PET-MAD-S 1.6 (machine-learned potential) gives orthorhombic PdAu<sub>3</sub> (Fmmm) a volume of 17.1 Å³ per atom.
GGA-PBEsol gives CuAlO2 (Pna21) a volume of 10.9 Å³ per atom. Experimentally, CuAlO2 (R-3m) has a volume of 10.04 Å³/atom (diffraction).
MACE-MPA-0 (machine-learned potential) predicts that Nb3Ir5 (Amm2) has a volume of 15.6 Å³ per atom.
r2SCAN meta-GGA gives tetragonal MoZnAl<sub>2</sub> (I-4m2) a volume of 14.5 Å³ per atom.
r²SCAN50 predicts that cubic K<sub>2</sub>ZrWO<sub>6</sub> (Fm-3m) has a volume of 12.7 Å³ per atom.
r²SCAN+SOC gives rhombohedral Sr<sub>2</sub>BiSbO<sub>6</sub> (R-3) (external pressure of 2 GPa) a volume of 14.6 Å³ per atom.
GGA-PBEsol predicts that orthorhombic TaW<sub>2</sub> (Cmme) has a volume of 16.2 Å³ per atom.
r2SCAN meta-GGA predicts that rhombohedral VMoC<sub>2</sub> (R3m) has a volume of 9.7 Å³ per atom.
BEEF-vdW gives orthorhombic In<sub>2</sub>Al<sub>2</sub>N<sub>3</sub>As (Pmm2) a volume of 15.9 Å³ per atom.
GGA-PBEsol gives trigonal Ba<sub>2</sub>SeH<sub>2</sub> (P-3m1) a volume of 26.2 Å³ per atom.
optB86b-vdW predicts that tetragonal VWRh<sub>6</sub> (P4/mmm) has a volume of 13.8 Å³ per atom.
DFT-LDA predicts that Al5P4As (I-4) (at 1.5 GPa) has a volume of 20.3 Å³ per atom.